Computed values

PBEsol gives matlockite-type NdOCl (uniaxial [100] strain of +0.5%) a DOS near E_F (about ±0.2 eV) of 1.915 states/eV per atom, a spin polarization P close to the Fermi level of 100 %, a max. atomic spin moment m_s of 2.857 Bohr magnetons, an energy difference ΔE with respect to the unstrained lattice of 0.151 meV per atom and a uniaxial stress (+ tensile, − compressive) of 0.589 GPa.

PBE predicts that tetragonal BeMn2Co5C2 (P4/mbm) has a max. atomic spin moment m_s of 3.170 Bohr magnetons.

PBE predicts that Bi2MnFeO6 (R3) has an E_form of -1.33 eV per atom.

PBEsol predicts that CaPd2As2 (I4/mmm) (-3% biaxial strain in the (001) plane) (remark: doubtful) has an energy difference ΔE with respect to the unstrained lattice of 12.67 meV per atom.

r²SCAN predicts that Zr3Cu (Pm-3m) (-0.5% uniaxial strain along [111]) has a lattice parameter along the a axis of 4.301 Å, a theoretical density of 7.040 g/cm³, an avg. NN distance r_NN of 3.034 Å, a minimum first-shell coordination distance d_min of Cu of 3.034 Å, a longest center-to-vertex distance in the Cu coordination polyhedron of 3.048 Å and a ⟨ε_⊥⟩ of 0.201 %.

r²SCAN gives tetragonal ZrWO5 (I4mm) a conduction-band effective mass of 0.48 m₀.

LDA gives rhombohedral Sc2BiAlO6 (R3) an E_form of -3.16 eV per atom.

MACE-MPA-0 (machine-learned potential) predicts that monoclinic AsGaAl2N4 (Pm) (remark: without LO-TO splitting) has a top zone-centre optical mode of 701 cm^-1.

PET-OMat-S (machine-learned potential) predicts that Na3SI (Pm-3m) (started as Pm-3m) has a mean atomic volume of 30.2 Å³/atom.

HSE06@PBE gives Ga8SnGeO16 (P-1) a computed energy band gap of 3.96 eV.

LDA predicts that tetragonal BaPbHf2O6 (P4/mmm) (remark: doubtful) has a harmonic average of the effective mass of holes over crystal directions of 1.510 m₀.

HSE06@PBE predicts that trigonal Zn3SeTe2 (P3m1) (biaxial ε_∥ = +2%, (0001) plane) has a computed energy band gap of 1.47 eV.

PBE+D3(BJ) predicts that trigonal VPtSSe3 (P3m1) (+4.5% [1-100]/[0001] shear strain) has a net spin moment of 0.21 μB per atom.

PBE gives tau-boride Hf2Ni21B6 a mean atomic volume of 10.2 Å³/atom.

r²SCAN gives orthorhombic Mo2WN3 (Cmc21) a mean atomic volume of 10.0 Å³/atom.

PBE predicts that tetragonal ordered AlP0.5As0.5 (P-4m2) has an elastic stiffness coefficient c33 of 113.8 GPa, an elastic stiffness coefficient c44 of 55.62 GPa, a Poisson's ratio from the Hill-averaged bulk and shear moduli of 0.257, a Vickers hardness (empirical model) of 6.557 GPa, an isotropic aggregate V_P of 6.657 km/s and a v_t (polycrystal) of 3.807 km/s.

SCAN predicts that tetragonal NiGa2Te4 (P-42m) has a DOS near E_F (about ±0.4 eV) of 0.676 states/eV per atom.

SevenNet-l3i5 (machine-learned potential) predicts that tetragonal Cu2HgTiS4 (I-42m) has a mean atomic volume of 20.6 Å³/atom.

CHGNet 0.3.0 (machine-learned potential) gives a free-standing 2D crystal of HgGeTe2 (in-plane ε_xx = ε_yy = -1.2%) an energy difference ΔE with respect to the unstrained lattice of 0.634 meV per atom and a mean in-plane 2D stress (positive = tensile) of -0.251 N/m.

PBEsol gives hexagonal YbC6 (P63/mmc) (remark: doubtful) an E_form of -0.10 eV per atom.

PBEsol gives rhombohedral ordered Mg0.25Cd0.75S (R3m) a conduction-band effective mass of 0.15 m₀.

PBE+D3(BJ) gives hexagonal GaSe (P63/mmc) (wurtzite-type initial configuration) a DOS near E_F (about ±0.2 eV) of 0.328 states/eV per atom, a mean magnitude of the group velocity on the Fermi surface of 6.074 10⁵ m/s and a total energy with respect to the P-6m2 structure of 254.3 meV per atom.

In experiments on unstrained Ta2O5 (Amm2), the band gap is 4.0 eV (powder, diffuse reflectance). HSEsol gives orthorhombic Ta2O5 (Pmm2) (-3.6% axial strain along [010] at fixed cross-section) a computed minimum direct energy gap of 4.062 eV.

In the lab, Cu3SbS4 (I-42m) shows a formation enthalpy of -248 kJ/mol (powder, 298 K, EMF). PBEsol gives cubic Cu3SbS4 (I-43m) an E_form of 0.30 eV per atom.

mBJ gives anhydrite (CaSO4) (Cmcm) (+1.6% uniaxial strain along [100], other dimensions held) a conduction-band effective mass of 2.80 m₀.

PBEsol predicts that tetragonal CoIr3Ni2Si3 (I-4m2) has an E_form of -0.02 eV per atom.

rev-vdW-DF2 gives trigonal PbSi5C5Sn (P3m1) (external pressure of 4 GPa) (remark: doubtful) a DOS near E_F (about ±0.4 eV) of 0.129 states/eV per atom.

SevenNet-l3i5 (machine-learned potential) predicts that hexagonal LaRu3Si2 (P6/mmm) has an E_form of -0.67 eV per atom.

CHGNet 0.3.0 (machine-learned potential) gives rhombohedral CaHf4O8 (R-3m) (remark: doubtful: it relaxed to a cell whose proportions differ from the given one's by over 8%) an incompressibility of 51 GPa.

PBEsol gives tetragonal PbSc2HfO6 (P4/mmm) a mean atomic volume of 12.5 Å³/atom.

SevenNet-0+D3(BJ) (machine-learned potential) gives NaYbS2 (R-3m) (+2% uniaxial strain along [0001], other dimensions held) an energy difference ΔE with respect to the unstrained lattice of 1.000 meV per atom and a uniaxial stress (+ tensile, − compressive) of 0.713 GPa.

PET-OMAD-S (machine-learned potential) predicts that trigonal YScAlN3 (P3m1) (uniaxial [1-100] strain of +1.2%) has a min. optical phonon freq. at Γ (imag. as negative) of 138.4 cm^-1.